CaZn2Si2 (I4/mmm): calculated and measured properties

Lattice constant a. Calculations give 4.203 Å with r2SCAN. In the lab it is 4.173 Å (single crystal, single-crystal X-ray diffraction).

Lattice constant c. Calculations give 10.12 Å with r2SCAN. Experiment gives 10.58 Å and 10.576 Å (single crystal, single-crystal X-ray diffraction).